MgFeNi2C [P4/mmm] by OFR2 => magnetic moment 0.34 μB per atom
Cu2InGaS4 [I-42m] by HSE06 hybrid DFT => hole mass (harmonic mean over directions) 0.434 m_e
delafossite PdCoO2, +1.5% [1-100] uniaxial strain by MACE-MPA-0 (machine-learned potential) => volume 11.1 Å³ per atom
VTiCN [R3m], pressure: 2.5 GPa by HSE06 hybrid DFT => lowest optical phonon at the zone centre (negative if imaginary) 199.4 cm⁻¹
PdGa [Pnma] by r2SCAN meta-GGA (remark: doubtful: it relaxed to a cell whose proportions differ from the given one's by over 8%; without LO-TO splitting) => highest zone-center phonon 213 cm⁻¹
rubidium tetrachloromanganate(II) [I4/mmm] by HSE06 hybrid DFT => volume 30.1 Å³ per atom; vs experiment: volume 29.40 Å³/atom (diffraction)
MgZn2SeTe2 [Imm2], shear strain of +6.75% between the [100] and [010] directions by MN15 => calculated band gap 3.41 eV
BaAl2ZrO6 [P-3m1] by DFT (PBEsol) => lowest optical phonon at the zone centre (negative if imaginary) 72.50 cm⁻¹, mean electronic relative permittivity 4.232, long-wavelength refractive index (mean over directions) 2.057, birefringence (extraordinary less ordinary index) 0.030
BeCuAgGeSe4 [I-4] by PET-OMat-S (machine-learned potential) => transverse speed of sound in a polycrystal 2.129 km/s, elastic Debye temperature 252.1 K
Ga2BiSbO8 [Cmmm] by r2SCAN meta-GGA => lowest optical phonon at the zone centre (negative if imaginary) 101.8 cm⁻¹
BaMg3Se4 [Pm-3m] by BLYP => electron effective mass 0.11 electron masses
Mg2Ga2O5 [R3m] by vdW-DF-cx (remark: doubtful: it includes the strain energy of another functional's geometry) => formation energy -2.29 eV per atom